First-principles data

| Crystal | Space group | Case | Method | Remark | Result | measured |
|---|---|---|---|---|---|---|
| Ca2Ir2GaAl(001) | No. 15 | 8.3 Å film | SG4 | - | density of states within about 0.2 eV of the Fermi level 0.553 states/eV per atom | - |
| BaPdGe3 | - | (100)-cut slab, about 9 Å thick, with Ni for the outermost Pd | PBEsol | - | work function 3.67 eV | - |
| PbSn2S3 | No. 2 | neutral Sn(Pb) defect, 36-atom cell, from the pure elements | vdW-DF-C09 | doubtful: it includes the strain energy of another functional's geometry | formation energy -0.01 eV | - |
| InGa2Al3P6 | No. 5 | - | WC | doubtful: it includes the strain energy of another functional's geometry | formation energy -0.46 eV/atom | - |
| CaPb2Te3(010) | No. 71 | 16.0 Å film | HSE12 | - | calculated band gap 1.79 eV | - |
| Mo2Se3Te | No. 10 | - | EV93 | - | electron effective mass 0.61 m_e | - |
| roterbärite (CuPdBiSe3) | - | (010) slab, 4.0 Å film | r2SCAN | - | surface energy 0.52 J/m2 | - |
| scheelite-type ScVO4 | I41/a | - | RS-DDH | - | calculated widest gap near the Fermi level 4.179 eV; calculated gap between filled and empty levels 4.179 eV | ScVO4 (I41/amd): optical gap 3.49 eV (77 K, lowest band of the luminescence excitation spectrum) |